Relaxed structures from a DFT study of interstitial B in NbO2 (I41/a)

They can include metastable forms and reference structures, such as a clean host or a free molecule. Learned potentials proposed many of the starting structures, and made any amorphous part.

A periodic cell (BNb64O128, charge +5), relaxed in r2SCAN with forces of up to 0.14 eV/Å left:
193
Lattice="6.8629 6.8629 8.9857 -6.8629 6.8629 8.9857 0 -13.7257 5.9905" pbc="T T T"
O 0.126 -1.725 2.927
Nb 1.578 1.637 2.868
O -0.272 -5.115 3.025
O -0.356 1.632 3.048
Nb 1.659 -1.591 4.321
O 1.7 3.042 4.44
O -1.799 -0.204 4.501
O 1.705 -3.612 4.597
O 1.731 0.329 4.574
Nb -1.73 1.868 4.618
Nb -1.943 -1.758 5.849
O 3.772 1.865 5.82
O -0.147 -12.008 5.894
O 0.179 -8.584 5.911
Nb 1.876 -5.184 5.853
O -0.177 1.738 5.936
O 0.215 -1.776 5.951
O -0.176 -5.157 6.061
O -3.24 1.865 6.133
Nb 1.817 1.729 6.189
Nb 1.723 -8.481 7.31
Nb 1.675 -1.877 7.253
Nb -1.626 1.554 7.337
Nb 1.711 5.256 7.275
Nb -1.71 -5.01 7.363
O -1.722 -7.05 7.514
O 1.722 -6.554 7.507
O 1.733 -3.822 7.515
O -1.737 -3.066 7.511
O -1.739 -0.375 7.466
O 1.675 0.091 7.503
Nb 4.611 1.425 7.52
O -1.682 3.613 7.526
Nb -5.087 5.358 7.484
O 1.68 -10.494 7.604
O -1.679 -10.128 7.577
O 1.652 3.298 7.578
Nb -1.553 -8.561 8.829
Nb 1.715 1.686 8.798
Nb -1.705 5.149 8.844
O 3.237 5.083 8.833
O 0.406 -1.766 8.919
O 3.062 -1.769 8.902
Nb -4.965 1.626 8.88
O -3.103 1.75 8.917
O -3.786 4.993 8.913
Nb 5.241 5.249 8.852
O 0.378 -8.577 9.022
O -3.074 -5.157 8.971
O -0.364 -5.188 8.982
O 3.628 -5.18 8.951
O -3.579 -1.688 9.001
O -0.29 1.714 8.953
O 0.29 5.187 8.958
Nb 1.583 -5.179 9.137
Nb -1.538 -1.724 9.134
O 3.697 1.771 9.229
Nb 1.813 4.973 10.224
Nb -5.152 -1.603 10.348
O 5.225 -0.136 10.315
O 1.774 -6.725 10.416
O 1.716 -3.639 10.445
O -1.7 -3.267 10.426
O -1.702 -0.161 10.39
O -5.236 3.056 10.396
O 5.155 3.803 10.396
O -1.782 6.519 10.44
O -5.084 7.012 10.372
O -1.714 -9.939 10.479
O -1.779 -7.225 10.474
O 1.726 0.316 10.456
O -5.282 0.375 10.466
O 1.713 3.085 10.517
O -1.711 3.795 10.456
O 5.092 6.533 10.49
O 1.788 7.009 10.483
Nb 1.755 -8.764 10.582
O 5.166 -3.248 10.565
Nb 1.749 -1.614 10.602
Nb -1.628 1.865 10.58
Nb 5.252 1.874 10.598
Nb -1.721 -5.287 10.655
Nb -5.163 5.006 10.656
O 0.362 5.147 11.706
Nb 1.871 -5.194 11.81
Nb -5.277 -5.149 11.793
Nb -1.827 -1.701 11.79
Nb 5.301 -1.646 11.792
O -3.223 1.718 11.794
Nb 1.872 8.56 11.775
O 0.187 -8.571 11.853
O -0.159 1.701 11.93
O 3.813 1.735 11.927
O 2.998 5.115 11.913
O -3.787 -8.719 12.027
O 3.288 -8.717 11.978
O -3.255 -5.155 12.043
O -0.161 -5.206 12.028
O 3.797 -5.164 11.979
O -3.769 -1.683 11.97
O 0.197 -1.712 12.004
O 3.28 -1.694 12.016
O -3.638 5.106 11.988
O -0.132 8.55 11.957
O -3.244 8.589 11.995
O 3.795 8.558 12.008
Nb -1.766 -8.575 12.147
Nb 1.822 1.672 12.126
Nb -1.596 5.193 12.144
Nb 4.947 5.163 12.133
Nb -5.133 1.75 12.169
Nb -1.684 8.743 13.234
Nb -1.707 -4.981 13.316
Nb 1.74 -1.894 13.291
Nb -1.741 1.583 13.309
O 5.198 -7.005 13.391
O -5.129 -3.791 13.441
O 5.166 -3.028 13.4
O 5.148 -0.319 13.441
O -5.149 0.183 13.429
O 1.712 3.241 13.444
O 5.112 3.602 13.393
Nb 1.314 5.197 13.447
O -1.823 -7.045 13.521
O -5.107 -6.505 13.499
O 1.76 -6.547 13.494
O 1.739 -3.825 13.481
O -1.711 -3.051 13.457
O -1.712 -0.356 13.457
O 1.766 0.158 13.512
O -1.72 3.557 13.452
O 1.685 7.139 13.484
O 1.68 9.893 13.509
Nb 5.158 -4.95 13.614
Nb -5.123 -1.868 13.627
O -1.661 6.791 13.574
Nb 5.158 1.598 13.684
Nb -1.631 5.127 14.733
Nb 1.574 1.692 14.814
O -0.348 -5.208 14.93
O 3.629 -5.157 14.917
O -3.085 -5.104 14.943
O -3.591 -1.72 14.942
O 0.399 -1.716 14.928
O 3.111 -1.74 14.929
O -3.735 5.116 14.916
O 3.014 5.105 14.904
O -3.06 1.667 14.991
O -0.359 1.693 14.952
O 3.622 1.715 15.045
Nb 1.703 8.464 15.036
Nb 1.589 -5.191 15.098
Nb -1.537 -1.7 15.09
Nb 5.035 -1.729 15.123
Nb -5.005 -5.098 15.155
O 0.329 5.122 15.155
O -0.371 8.721 15.306
Nb 5.174 -5.233 16.276
O 1.731 -3.635 16.38
O -1.674 -3.259 16.35
O -1.689 -0.191 16.416
O 1.737 0.323 16.436
O 1.743 3.035 16.447
O -1.75 3.772 16.399
O -1.884 6.477 16.43
O 1.707 6.988 16.416
B -0.205 9.6 16.506
O 1.194 10.042 16.526
O -1.373 10.469 16.478
Nb -1.708 -5.268 16.595
Nb 1.75 -1.608 16.596
Nb -1.707 1.854 16.628
Nb 1.739 4.954 16.703
O -0.427 8.723 17.724
Nb -1.821 -1.735 17.77
O -0.147 1.701 17.889
O 0.161 5.107 17.919
O 0.349 12.092 17.932
O -3.747 -1.753 17.978
O 3.273 -1.778 17.992
O 0.196 -1.733 17.967
Nb 1.859 1.666 18.122
Nb -1.862 5.086 18.102
Nb 1.725 -1.886 19.252
Nb -1.684 1.62 19.296
O -1.615 -3.04 19.478
O -1.682 -0.342 19.462
O 1.755 0.123 19.534
O 1.704 3.247 19.488
Nb -1.596 -1.652 21.04
O 0.396 -1.706 21.005
O -0.337 1.698 20.986
O 0.365 5.162 20.991

A periodic cell (BNb32O64, charge +3), relaxed in r2SCAN with forces of up to 0.13 eV/Å left:
97
Lattice="-6.8629 -6.8629 -2.9952 -6.8629 6.8629 -2.9952 0 0 -11.981" pbc="T T T"
O -11.953 0.161 -16.495
Nb -8.539 5.094 -15.244
Nb -8.721 -2.062 -15.006
O -7.069 1.81 -14.977
O -10.612 -1.786 -14.928
O -10.123 1.65 -14.923
O -6.703 5.167 -14.8
Nb -5.142 -1.548 -13.672
Nb -8.526 -4.924 -13.649
O -8.576 -0.338 -13.638
Nb -8.628 1.859 -13.634
Nb -5.088 5.009 -13.628
O -12.032 0.298 -13.535
O -5.209 0.426 -13.508
O -8.654 3.767 -13.511
O -5.029 -3.543 -13.368
O -8.403 -2.981 -13.267
Nb -12.04 -1.607 -13.322
O -5.031 3.015 -13.211
Nb -5.296 -5.184 -12.169
O -6.546 5.195 -12.072
O -7.218 -5.143 -11.983
O -10.452 -1.723 -12.017
Nb -8.42 -1.35 -12.033
O -7.345 1.473 -11.953
O -9.972 1.568 -12.019
O -6.46 -1.539 -11.911
O -3.702 -1.311 -11.924
O -3.324 1.273 -11.908
Nb -8.465 5.208 -11.852
Nb -11.927 1.579 -11.772
Nb -5.463 1.673 -11.771
B -3.425 -0.043 -11.193
O -8.502 -2.983 -10.703
O -2.107 -0.206 -10.56
O -5.25 3.232 -10.556
O -8.6 3.62 -10.58
O -5.069 -3.864 -10.484
O -8.68 -0.372 -10.371
O -4.702 0.154 -10.434
Nb -8.589 -4.953 -10.329
Nb -5.187 -2.011 -10.307
O -11.95 0.077 -10.322
Nb -8.717 1.678 -10.281
O -6.998 -5.143 -9.126
O -7.077 1.61 -9.075
Nb -5.016 1.772 -9.057
O -3.089 1.912 -9.063
Nb -8.733 -2.036 -8.988
O -3.63 -1.778 -9.047
O -6.663 -1.718 -8.991
O -10.635 -1.88 -8.929
O -6.701 5.114 -8.901
O -10.138 1.684 -8.819
Nb -8.527 -5.116 -7.66
O -8.582 -0.361 -7.666
Nb -5.131 4.981 -7.662
Nb -5.104 -1.704 -7.624
O -5.117 0.337 -7.557
Nb -8.549 1.868 -7.603
O -1.794 -0.113 -7.53
O -8.584 3.773 -7.542
O -5.125 -3.674 -7.449
O -12.062 0.242 -7.426
O -5.213 3.015 -7.425
O -8.443 -3.075 -7.295
Nb -1.825 -1.65 -6.186
Nb -5.308 -5.226 -6.08
Nb -8.427 -1.445 -6.099
O -10.429 -1.684 -6.007
O -3.782 -1.658 -5.953
O -6.454 -1.565 -5.981
O -7.244 1.51 -6.008
O -9.908 1.593 -6.043
O -3.282 1.7 -5.996
O -6.503 5.111 -6.048
O -7.22 -5.143 -5.906
Nb -5.247 1.522 -5.888
Nb -8.417 5.213 -5.921
Nb -11.863 1.723 -5.839
O -8.512 -3.038 -4.717
O -5.267 3.103 -4.683
O -1.673 -0.235 -4.564
O -8.667 3.592 -4.643
O -5.129 -3.757 -4.485
Nb -5.145 -1.843 -4.35
O -8.597 -0.406 -4.412
Nb -8.603 -5.005 -4.304
O -5.153 0.342 -4.346
Nb -8.607 1.616 -4.33
Nb -5.178 5.133 -4.319
O -7.009 -5.097 -3.063
O -3.607 -1.63 -3.066
O -6.681 -1.734 -2.992
O -3.101 1.827 -3.046
Nb -5.011 1.964 -2.965
O -1.699 -0.164 -1.533

A periodic cell (BNb64O128, charge +3), relaxed in r2SCAN:
193
Lattice="6.8629 6.8629 8.9857 -6.8629 6.8629 8.9857 0 -13.7257 5.9905" pbc="T T T"
Nb 1.527 1.712 2.85
O -0.354 -5.17 2.975
O 0.391 -1.723 2.967
O -0.39 1.704 3.06
O 1.658 -3.603 4.466
O -1.691 -0.204 4.467
O 1.715 0.335 4.482
O 1.711 3.065 4.469
Nb 1.733 -1.579 4.643
Nb -1.754 1.834 4.692
Nb 1.85 -5.164 5.838
Nb -1.669 -1.785 5.759
O -0.178 -12.02 5.922
O 0.171 -8.595 5.925
O -0.158 1.712 5.929
O -0.182 -5.106 6.03
O -3.322 1.241 6.048
O 3.753 1.718 5.954
O 0.198 -1.617 6.131
Nb 1.831 1.716 6.173
B -3.445 -0.058 6.772
Nb 1.72 -8.455 7.316
Nb -1.739 -4.975 7.318
Nb -1.678 1.922 7.316
Nb 1.765 5.283 7.312
O -1.756 -7.005 7.435
Nb 1.766 -1.868 7.361
O -2.134 -0.231 7.421
O 5.136 3.593 7.406
O -1.697 -10.113 7.486
O 1.718 -6.523 7.497
O 1.707 -3.793 7.516
O -1.793 -3.028 7.474
O 1.764 0.167 7.535
O 1.727 3.269 7.56
O -1.599 3.849 7.718
Nb -5.155 5.272 7.652
Nb -1.546 -8.541 8.719
Nb 1.578 1.701 8.829
Nb 5.034 5.143 8.797
O -0.398 -5.186 8.944
O 3.599 -5.139 8.946
O 0.324 -1.643 8.918
Nb -5.024 1.784 8.915
O -3.09 1.873 8.899
O 0.372 -8.547 8.994
O -3.094 -5.164 8.971
O -3.647 -1.774 8.998
O 3.069 -1.714 9.006
O -0.37 1.691 8.972
O -3.582 5.152 8.959
O 0.388 5.216 8.984
O 3.105 5.157 9.022
Nb -1.528 5.443 8.979
Nb 1.546 -5.162 9.139
Nb -1.601 -1.687 9.139
O 3.579 1.712 9.125
O -1.667 -9.942 10.261
Nb 5.168 1.861 10.34
Nb -5.106 5.027 10.311
O 1.707 -6.692 10.443
O 1.633 -3.594 10.401
O -1.696 -3.257 10.432
Nb -5.158 -1.604 10.371
O -1.787 -0.128 10.426
O -5.146 0.357 10.446
O -1.71 3.87 10.44
O -1.716 -7.275 10.508
O 5.192 -3.265 10.506
O 5.153 -0.173 10.531
O 1.674 0.348 10.506
O -5.174 3.075 10.523
O 1.697 3.08 10.455
O 5.147 3.794 10.493
O 5.148 6.522 10.484
O 1.71 7.049 10.464
Nb 1.71 -8.732 10.633
Nb -1.726 -5.344 10.629
Nb -1.722 1.929 10.602
Nb 1.749 4.996 10.639
O -1.745 6.549 10.578
O -5.137 7.028 10.558
Nb 1.67 -1.574 10.655
Nb -5.318 -5.171 11.838
Nb 1.833 -5.142 11.799
Nb -1.843 -1.694 11.767
Nb 5.284 -1.722 11.812
Nb 1.837 8.582 11.822
Nb -1.848 -8.918 11.943
O 3.27 -8.567 11.892
O 3.771 1.721 11.943
O -3.268 1.761 11.902
O -0.177 1.775 11.897
O 0.17 5.155 11.89
O -3.733 -8.638 12.03
O 0.184 -8.613 12.016
O -3.257 -5.182 12.011
O -0.192 -5.182 12.041
O 3.768 -5.135 11.973
O -3.788 -1.731 11.991
O 3.235 -1.734 11.991
O -3.759 5.12 11.994
O 3.248 5.183 11.989
O -3.279 8.576 12.023
O -0.187 8.645 12.05
O 3.757 8.588 12.012
O 0.148 -1.718 12.077
Nb 1.848 1.76 12.149
Nb 5.332 5.163 12.083
Nb -5.285 1.702 12.171
Nb -1.831 5.112 12.21
Nb -1.739 -5.013 13.325
Nb 1.717 -1.883 13.325
Nb -1.726 1.614 13.277
Nb 1.674 5.289 13.299
Nb -1.763 8.74 13.324
O -1.726 -7.218 13.397
O 5.132 -7.031 13.429
O -1.727 -3.104 13.449
O 5.12 -3.079 13.426
O 5.13 -0.347 13.429
O 5.096 3.592 13.362
O -5.162 -6.527 13.463
O 1.753 -6.509 13.471
O -5.122 -3.824 13.46
O 1.695 -3.82 13.501
O -1.738 -0.315 13.463
O -5.137 0.157 13.455
O 1.721 0.18 13.463
O -1.707 6.683 13.515
O 1.618 7.23 13.477
Nb 5.119 -5.01 13.648
Nb -5.136 -1.889 13.642
Nb 5.133 1.572 13.639
O 1.744 3.306 13.627
O -1.649 3.599 13.618
O 1.838 9.883 13.603
Nb 1.549 1.668 14.811
O -3.595 -1.727 14.929
O 0.366 -1.684 14.942
Nb -1.542 5.181 14.863
O -0.404 -5.309 14.952
O -3.087 -5.24 14.959
O 3.596 -5.163 14.97
O 3.065 -1.73 14.959
O -3.084 1.73 14.981
O -0.374 1.682 14.995
O 3.59 1.712 15.005
O -3.591 5.131 14.999
O 3.155 5.531 15.028
O -0.433 8.492 15.023
Nb -5.033 -5.168 15.148
Nb 1.549 -5.181 15.116
Nb -1.56 -1.665 15.08
Nb 5.003 -1.712 15.076
O 0.407 5.268 15.08
Nb 1.433 8.593 15.119
Nb 5.149 -5.272 16.331
O -1.701 -3.243 16.312
O 1.642 -3.622 16.37
O -1.719 -0.18 16.444
O 1.709 10.115 16.392
O -5.15 -3.61 16.527
O 1.706 0.304 16.452
O 1.746 3.015 16.469
O -1.691 3.813 16.481
O -1.805 6.52 16.474
O 2.134 7.019 16.5
Nb -1.731 1.87 16.62
Nb -1.734 -5.158 16.662
Nb 1.726 -1.623 16.652
Nb 1.678 4.876 16.688
Nb -1.833 8.453 16.663
Nb -1.842 -1.736 17.793
O -0.173 1.709 17.89
O 0.169 5.234 17.92
O -0.191 8.506 17.869
O 0.177 -1.805 18.041
O -3.761 -1.741 17.982
O 3.284 -1.737 18.004
Nb -1.868 5.16 18.145
O 0.177 11.996 18.052
Nb 1.836 1.629 18.159
Nb 1.743 -1.872 19.313
Nb -1.721 1.569 19.305
O -1.692 -0.358 19.434
O -1.725 -3.067 19.499
O 1.664 3.222 19.476
O 1.748 0.119 19.569
O 0.369 -1.737 20.927
O -0.385 1.686 20.993
O 0.368 5.139 20.996
Nb -1.563 -1.706 21.115

A periodic cell (BNb64O128, charge +5), relaxed in r2SCAN:
193
Lattice="6.8629 6.8629 8.9857 -6.8629 6.8629 8.9857 0 -13.7257 5.9905" pbc="T T T"
Nb 1.537 1.708 2.846
O 0.384 -1.713 2.928
O -0.363 -5.193 2.971
O -0.394 1.765 3.069
O 1.585 -3.623 4.508
O -1.684 -0.161 4.463
O 1.668 0.328 4.498
O 1.71 3.063 4.466
Nb 1.707 -1.585 4.611
Nb -1.76 1.866 4.695
Nb -1.649 -1.748 5.74
Nb 1.844 -5.198 5.841
O -0.192 -11.934 5.927
O -0.168 1.744 5.938
O 0.167 -8.582 6.027
O -0.208 -5.224 6.046
O 3.749 1.705 5.957
O -3.322 1.247 6.056
O 0.205 -1.617 6.152
Nb 1.824 1.723 6.173
B -3.445 -0.056 6.77
Nb 1.747 -8.469 7.306
O -1.749 -7.206 7.339
Nb -1.745 -4.984 7.343
Nb -1.687 1.937 7.323
Nb 1.759 5.273 7.312
O -1.704 -9.896 7.411
O -1.772 -3.069 7.433
Nb 1.771 -1.878 7.36
O -2.126 -0.229 7.418
O 5.127 3.577 7.43
O 1.75 -6.537 7.513
O 1.67 -3.808 7.493
O 1.764 0.161 7.519
O 1.74 3.267 7.577
Nb -5.156 5.263 7.638
O -1.607 3.859 7.715
Nb -1.548 -8.399 8.836
Nb 1.581 1.691 8.83
Nb 5.035 5.144 8.803
O -0.409 -5.28 8.931
O 3.597 -5.13 8.946
O 0.322 -1.646 8.918
Nb -5.035 1.776 8.921
O -3.097 1.866 8.899
O -3.584 5.161 8.945
O 0.36 -8.569 8.977
O -3.089 -5.242 8.958
O -3.636 -1.798 8.981
O 3.057 -1.736 9.001
O -0.373 1.682 8.965
O 0.386 5.22 8.981
O 3.112 5.168 9.024
Nb -1.532 5.46 8.984
Nb 1.553 -5.178 9.131
Nb -1.599 -1.667 9.114
O 3.584 1.692 9.133
O -1.683 -9.921 10.22
Nb -5.107 5.023 10.295
O 1.683 -6.694 10.442
O 1.594 -3.606 10.388
O -1.69 -3.267 10.38
Nb -5.154 -1.618 10.359
O -1.785 -0.135 10.426
O -5.151 0.339 10.449
Nb 5.17 1.881 10.351
O -1.715 3.872 10.427
O 5.162 6.616 10.45
O -1.715 -7.276 10.476
O 5.148 -0.187 10.451
O 1.669 0.33 10.506
O -5.183 3.072 10.524
O 1.706 3.072 10.452
O 5.154 3.809 10.482
O -5.149 7.027 10.546
O 1.725 7.051 10.464
Nb 1.719 -8.741 10.634
Nb -1.73 -5.246 10.645
Nb -1.725 1.933 10.592
Nb 1.744 4.987 10.63
O -1.756 6.545 10.588
Nb 1.681 -1.592 10.658
Nb -5.332 -5.181 11.838
Nb 1.831 -5.144 11.802
Nb -1.852 -1.696 11.765
Nb 5.278 -1.718 11.76
Nb 1.824 8.582 11.825
Nb -1.846 -8.909 11.944
O 3.269 -8.561 11.893
O 3.777 1.712 11.938
O -3.275 1.762 11.891
O -0.177 1.777 11.888
O 0.17 5.146 11.894
O -3.73 -8.63 12.016
O 0.179 -8.602 12.008
O -3.255 -5.236 12.009
O -0.204 -5.232 12.048
O 3.765 -5.139 11.967
O -3.784 -1.748 11.993
O 3.249 -1.747 12.004
O -3.775 5.104 11.999
O 3.257 5.197 11.965
O -3.29 8.539 12.041
O -0.195 8.631 12.042
O 3.758 8.648 12
O 0.147 -1.74 12.067
Nb 1.842 1.746 12.143
Nb 5.323 5.218 12.064
Nb -5.283 1.698 12.169
Nb -1.834 5.095 12.199
Nb -1.749 -5.009 13.337
Nb 1.707 -1.886 13.326
Nb -1.73 1.606 13.265
O 5.104 3.623 13.334
Nb 1.686 5.277 13.294
Nb -1.767 8.712 13.326
O -1.73 -7.226 13.391
O 5.137 -7.058 13.386
O -5.115 -3.825 13.44
O -1.73 -3.106 13.444
O 5.119 -3.147 13.384
O -1.733 -0.325 13.433
O 5.125 -0.318 13.423
O -5.163 0.141 13.427
O -5.199 -6.528 13.47
O 1.787 -6.508 13.478
O 1.698 -3.825 13.501
O 1.747 0.169 13.467
O -1.711 6.658 13.515
O 1.625 7.224 13.471
Nb -5.163 -1.892 13.635
Nb 5.132 1.665 13.638
O 1.78 3.293 13.628
O -1.659 3.587 13.616
O 1.831 9.873 13.606
Nb 5.107 -5.132 13.666
Nb 4.992 -1.771 14.773
Nb 1.546 1.658 14.814
O -3.6 -1.716 14.888
O 0.35 -1.681 14.916
Nb -1.542 5.16 14.859
O -0.413 -5.327 14.956
O -3.098 -5.242 14.955
O 3.604 -5.09 15.005
O 3.08 -1.744 15.019
O 3.608 1.616 15.014
O -3.091 1.699 14.969
O -0.376 1.667 14.983
O -3.613 5.114 14.967
O 3.169 5.533 15.018
O -0.44 8.478 15.028
Nb -5.042 -5.165 15.144
Nb 1.535 -5.19 15.111
Nb -1.578 -1.669 15.077
O 0.407 5.244 15.067
Nb 1.428 8.584 15.117
O -1.714 -3.253 16.29
Nb 5.155 -5.179 16.38
O 1.593 -3.635 16.361
O 1.705 10.106 16.387
O -5.108 -3.616 16.542
O -1.722 -0.193 16.455
O 1.668 0.293 16.452
O 1.782 3 16.456
O -1.709 3.795 16.469
O -1.815 6.498 16.464
O 2.135 7.007 16.499
Nb 1.686 -1.637 16.646
Nb -1.738 1.844 16.612
Nb -1.751 -5.158 16.664
Nb 1.685 4.866 16.674
Nb -1.844 8.439 16.66
Nb -1.841 -1.762 17.79
O -0.179 1.724 17.883
O 0.175 5.194 17.907
O -0.199 8.486 17.855
O -3.756 -1.74 18.001
O 3.261 -1.745 17.963
O 0.177 12.004 18.045
O 0.161 -1.825 18.072
Nb -1.87 5.144 18.104
Nb 1.818 1.614 18.155
Nb 1.741 -1.882 19.307
Nb -1.723 1.545 19.311
O -1.694 -0.37 19.429
O -1.69 3.604 19.431
O -1.746 -3.094 19.504
O 1.691 3.209 19.478
O 1.738 0.11 19.566
O 0.365 -1.754 20.92
O -0.398 1.695 20.987
O 0.345 5.116 20.988
Nb -1.562 -1.753 21.098

A periodic cell (BNb64O128, charge +4, atomic moments summing to 0.9 μB), relaxed in r2SCAN with forces of up to 0.11 eV/Å left:
193
Lattice="6.8629 6.8629 8.9857 -6.8629 6.8629 8.9857 0 -13.7257 5.9905" pbc="T T T"
O 0.395 -1.696 2.931
Nb 1.542 1.725 2.855
O -0.347 -5.168 2.972
O -0.384 1.76 3.061
O 1.617 -3.604 4.507
O -1.669 -0.161 4.477
O 1.688 0.346 4.506
O 1.722 3.082 4.467
Nb 1.699 -1.566 4.618
Nb -1.751 1.867 4.698
Nb 1.852 -5.179 5.84
Nb -1.643 -1.747 5.76
O -0.153 1.761 5.937
O -0.179 -11.962 5.951
O 3.757 1.73 5.959
O 0.18 -8.588 6.058
O -0.187 -5.162 6.053
O -3.313 1.262 6.061
O 0.216 -1.609 6.171
Nb 1.835 1.746 6.18
B -3.436 -0.043 6.778
Nb 1.773 -8.447 7.326
Nb -1.738 -4.974 7.341
Nb -1.673 1.945 7.323
Nb 1.767 5.294 7.32
O -1.755 -7.086 7.365
Nb 1.784 -1.86 7.373
O -2.122 -0.216 7.427
O 5.134 3.603 7.423
O -1.713 -10.001 7.454
O 1.751 -6.518 7.518
O 1.698 -3.786 7.497
O -1.78 -3.042 7.454
O 1.767 0.184 7.517
O 1.744 3.288 7.583
Nb -5.148 5.29 7.644
O -1.603 3.87 7.721
Nb -1.536 -8.481 8.754
Nb 1.59 1.712 8.833
Nb 5.039 5.16 8.809
O -0.397 -5.221 8.94
O 3.604 -5.122 8.95
O 0.334 -1.637 8.929
Nb -5.02 1.802 8.915
O -3.084 1.881 8.906
O 0.368 -8.547 8.991
O -3.084 -5.2 8.968
O -3.635 -1.774 9
O 3.067 -1.7 9.007
O -0.363 1.701 8.973
O -3.575 5.18 8.952
O 0.39 5.232 8.987
O 3.115 5.18 9.03
Nb -1.525 5.467 8.98
Nb 1.557 -5.153 9.138
Nb -1.594 -1.675 9.137
O 3.588 1.719 9.137
O -1.675 -9.91 10.244
Nb 5.18 1.889 10.348
Nb -5.101 5.041 10.299
O 1.7 -6.678 10.443
O 1.628 -3.584 10.401
O -1.686 -3.262 10.415
Nb -5.153 -1.591 10.386
O -1.774 -0.126 10.433
O -5.144 0.364 10.433
O -1.707 3.882 10.438
O -1.705 -7.274 10.472
O 5.157 -0.157 10.491
O 1.678 0.355 10.511
O -5.17 3.091 10.525
O 1.705 3.092 10.459
O 5.165 3.818 10.495
O 5.157 6.576 10.48
O 1.722 7.062 10.458
Nb 1.724 -8.719 10.642
Nb -1.72 -5.307 10.643
Nb -1.712 1.943 10.598
Nb 1.747 5.009 10.642
O -1.742 6.554 10.59
O -5.13 7.046 10.553
Nb 1.687 -1.566 10.663
Nb -5.317 -5.151 11.839
Nb 1.842 -5.128 11.803
Nb -1.845 -1.692 11.77
Nb 5.285 -1.709 11.755
Nb 1.836 8.595 11.82
Nb -1.838 -8.895 11.945
O 3.277 -8.544 11.903
O 3.786 1.735 11.95
O -3.266 1.77 11.889
O -0.171 1.789 11.903
O 0.175 5.159 11.908
O -3.722 -8.613 12.029
O 0.187 -8.595 12.021
O -3.251 -5.181 12.013
O -0.187 -5.18 12.047
O 3.777 -5.114 11.978
O -3.786 -1.736 12.001
O 3.253 -1.727 12.006
O -3.772 5.124 12.005
O 3.264 5.199 11.974
O -3.272 8.563 12.039
O 3.761 8.628 12.02
O 0.157 -1.717 12.074
Nb 1.855 1.771 12.145
Nb 5.329 5.198 12.098
O -0.18 8.638 12.064
Nb -5.274 1.715 12.171
Nb -1.835 5.113 12.204
Nb -1.735 -5.002 13.334
Nb 1.718 -1.866 13.332
Nb -1.727 1.619 13.274
Nb 1.691 5.301 13.303
Nb -1.757 8.741 13.336
O -1.718 -7.204 13.39
O 5.147 -7.021 13.418
O -1.715 -3.095 13.448
O 5.148 -3.083 13.396
O -1.729 -0.31 13.449
O 5.156 -0.334 13.409
O -5.156 0.155 13.432
O 5.128 3.608 13.371
O -5.175 -6.503 13.468
O 1.774 -6.491 13.477
O -5.121 -3.806 13.457
O 1.708 -3.801 13.504
O 1.753 0.193 13.471
O -1.707 6.678 13.515
O 1.637 7.24 13.483
Nb 5.143 1.621 13.642
O 1.778 3.315 13.628
O -1.659 3.606 13.616
O 1.84 9.899 13.603
Nb 5.125 -5.049 13.664
Nb -5.156 -1.87 13.659
Nb 1.551 1.684 14.816
O -3.583 -1.716 14.897
O 0.364 -1.664 14.927
Nb 4.994 -1.725 14.902
Nb -1.537 5.182 14.865
O -0.403 -5.313 14.957
O -3.08 -5.231 14.966
O 3.604 -5.107 14.986
O 3.074 -1.735 15.029
O -3.083 1.718 14.981
O -0.371 1.69 14.989
O 3.606 1.676 15.008
O -3.613 5.133 14.965
O 3.173 5.547 15.03
O -0.426 8.496 15.035
Nb 1.548 -5.165 15.114
Nb -5.022 -5.147 15.148
Nb -1.564 -1.659 15.086
O 0.412 5.262 15.074
Nb 1.442 8.608 15.114
O -1.692 -3.243 16.306
Nb 5.15 -5.227 16.364
O 1.606 -3.613 16.38
O 1.687 0.316 16.446
O 1.717 10.131 16.386
O -5.102 -3.602 16.548
O -1.715 -0.174 16.453
O 1.77 3.026 16.47
O -1.703 3.814 16.469
O -1.82 6.529 16.455
O 2.142 7.029 16.503
Nb -1.73 1.866 16.622
Nb -1.729 -5.15 16.672
Nb 1.694 -1.61 16.658
Nb 1.691 4.89 16.689
Nb -1.832 8.464 16.666
Nb -1.827 -1.74 17.795
O -0.171 1.719 17.889
O 0.179 5.24 17.907
O -0.187 8.513 17.861
O -3.743 -1.728 18.014
O 3.274 -1.719 17.974
O 0.184 12.022 18.046
O 0.172 -1.798 18.082
Nb -1.855 5.173 18.113
Nb 1.833 1.626 18.157
Nb 1.754 -1.856 19.319
Nb -1.716 1.567 19.315
O -1.691 -0.351 19.436
O 1.677 3.229 19.447
O -1.677 3.611 19.442
O -1.727 -3.067 19.513
O 1.749 0.133 19.583
O 0.373 -1.727 20.929
O -0.384 1.712 20.992
O 0.361 5.131 20.998
Nb -1.555 -1.709 21.115
